Calculated properties

triclinic Ge<sub>8</sub>Si<sub>3</sub>Sn (P1, no. 1), Ga-for-Ge substitution (site 6 of 8), substitution level 1/16 / DFT-PBEsol / substitution energy 0.2 eV
AgCu3Au4Sn4 (C2/m), (010) surface, 6.5 Å film / DFT-r2SCAN / mean distance to the nearest neighbour 2.732 Å / distance between the film's outermost nuclei 4.063 Å / shortest distance between two atoms 2.646 Å
monoclinic ordered Sc<sub>2</sub>Te<sub>2.25</sub>Se<sub>0.75</sub> (Pm, no. 6) / DFT-r2SCAN / mean distance from Se to its 4 nearest neighbours 2.877 Å / mean distance from Te to its 4 nearest neighbours 2.986 Å
Ni3AgSn3 (Cm), (010) surface, 4.1 Å film / DFT-r2SCAN / mean distance to the nearest neighbour 2.501 Å / distance between the film's outermost nuclei 2.721 Å / shortest distance between two atoms 2.425 Å
1T-PdSe<sub>2</sub> / r2SCAN+rVV10 / density of states within about 0.2 eV of the Fermi level 0.375 states/eV per atom / mean Fermi velocity 5.429 10⁵ m/s
monoclinic As<sub>4</sub>Ga<sub>6</sub>NSb (Cm, no. 8), neutral As vacancy defect (site 4 of 4), 36-atom supercell, elemental reference states / DFT-HSE06 (remark: doubtful: it includes the strain energy of another functional's geometry) / defect formation energy 2.7 eV
(001)-oriented tetragonal Ga<sub>4</sub>Rh surface (P-42<sub>1</sub>c, no. 114), 6.5 Å thick / DFT-PBEsol / surface energy 1.2 J/m²
orthorhombic BrIn (Cmcm, no. 63), Pb-for-In substitution, substitution level 1/12 / r2SCAN+D3(BJ) / computed widest gap near the Fermi level 0.693 eV / computed gap between filled and empty levels 0.000 eV [observed: undoped BrIn (Cmcm): band gap = 2.13 eV (single crystal, 2 K, wavelength-modulated absorption)]
(001)-oriented orthorhombic Ge<sub>3</sub>Sc surface (Cmcm, no. 63), 3.8 Å thick / r2SCAN+SOC / density of states within about 0.2 eV of the Fermi level 0.236 states/eV per atom
orthorhombic AgAlS<sub>2</sub> (Pna2<sub>1</sub>, no. 33) / PET-OMat-S (machine-learned potential) / volume 22 Å³ per atom [observed: AgAlS2 (P3m1): volume = 18.14 Å³/atom (diffraction)]
rhombohedral Ga<sub>2</sub>Mg<sub>3</sub>O<sub>6</sub> (R3m, no. 160), neutral Mg vacancy defect (site 1 of 3), 33-atom supercell, elemental reference states / DFT-HSE06 (remark: doubtful: it includes the strain energy of another functional's geometry) / defect formation energy 9.8 eV
trigonal Ag<sub>7</sub>Au<sub>3</sub>In<sub>2</sub> (P3m1, no. 156), Zn-for-Ag substitution (site 1 of 7), substitution level 1/28 / DFT-r2SCAN (remark: doubtful) / substitution energy 0.0 eV